PW91 run on rock-salt ZrN (space group Fm-3m) finished: volume = 12.2 Å³/atom; vs experiment: volume = 11.99 Å³/atom (diffraction)
PET-OMat-S (machine-learned potential) run on trigonal Zn2HgMgS4 (space group P3m1), (0001) in-plane biaxial strain of -2.4% finished: volume = 21.8 Å³/atom
DFT-PBE run on tetragonal TaScO4 (space group P-4m2) finished: volume = 10.7 Å³/atom
ADP (force field) run on ZrNb3 (space group Cmmm), +2.4% biaxial strain in the (001) plane (remark: doubtful: it relaxed to a cell whose proportions differ from the given one's by over 8%) finished: volume = 19.3 Å³/atom
DFT-PBEsol run on trigonal Ge3N4 (space group P31c), [1-100] axis strained uniaxially by -1.5% finished: volume = 12.4 Å³/atom
DFT-PBE run on ScGe (space group Fm-3m) finished: volume = 21.2 Å³/atom
PET-OMAD-S (machine-learned potential) run on tetragonal SnHfPb2O6 (space group P4/mmm), pressurized to 20 GPa finished: volume = 12.4 Å³/atom
PBE+D3(BJ) run on rhombohedral InBPSb (space group R3m), pressurized to 3 GPa finished: volume = 21.1 Å³/atom
DFT (r2SCAN) run on tetragonal HfAl2CaO6 (space group P4/mmm) finished: volume = 9.7 Å³/atom
MACE-MPA-0 (machine-learned potential) run on monoclinic AlMnLa2O6 (space group C2/m) finished: volume = 12.0 Å³/atom
DFT (r2SCAN) run on tetragonal NbBiBa2O6 (space group P4/mmm), pressurized to 7.5 GPa finished: volume = 15.0 Å³/atom
DFT-PBEsol run on orthorhombic BiTlBr4 (space group Cmmm) finished: volume = 38.8 Å³/atom
DFT (LDA) run on hexagonal diamond Si (space group P63/mmc), [0001] axis strained uniaxially by +2.4% finished: volume = 20.1 Å³/atom; vs experiment: unstrained Si (Fd-3m): volume = 20.02 Å³/atom (diffraction)
r²SCAN+D3(BJ) run on hexagonal B2NP (space group P-6m2), pressurized to 2 GPa finished: volume = 12.4 Å³/atom
PBEsol+D3(BJ) run on zinc-blende BeO finished: volume = 6.8 Å³/atom; vs experiment: BeO (P63mc): volume = 6.90 Å³/atom (diffraction)
DFT-PBE run on halite (NaCl), pressurized to 1 GPa finished: volume = 22.3 Å³/atom; vs experiment: NaCl (Fm-3m) at ambient pressure: volume = 21.99 Å³/atom (293 K, diffraction)
DFT-PBEsol run on perovskite-type RbNbO3 (space group Amm2), -3% biaxial strain in the (001) plane finished: volume = 12.9 Å³/atom; vs experiment: unstrained RbNbO3 (Amm2): volume = 13.63 Å³/atom (300 K, diffraction)
PET-OMAD-S (machine-learned potential) run on rhombohedral ZrAl2BaO6 (space group R32), pressurized to 1.5 GPa finished: volume = 10.7 Å³/atom
DFT-PBEsol run on monoclinic Au2P3 (space group C2/m), [001] axis strained uniaxially by +3% finished: volume = 18.7 Å³/atom; vs experiment: unstrained Au2P3 (C2/m): volume = 18.77 Å³/atom (diffraction)
GFN1-xTB (tight binding) run on Sn3Si7 (space group R3m), +0.75% biaxial strain in the (0001) plane finished: volume = 25.2 Å³/atom
DFT-PBEsol run on orthorhombic AlYO3 (space group Imma) finished: volume = 10.1 Å³/atom; vs experiment: AlYO3 (P63/mmc): volume = 12.34 Å³/atom (diffraction)
DFT (LDA) run on wurtzite CdTe (space group P63mc) finished: volume = 33.6 Å³/atom; vs experiment: CdTe (F-43m): volume = 34.01 Å³/atom (diffraction)
DFT-PBEsol run on hexagonal Al3PdNiCe (space group P63/mmc) finished: volume = 16.7 Å³/atom
DFT (LDA) run on cubic FePt (space group Pm-3m) (remark: not the ground state) finished: volume = 13.2 Å³/atom; vs experiment: FePt (P4/mmm): volume = 13.70 Å³/atom (diffraction)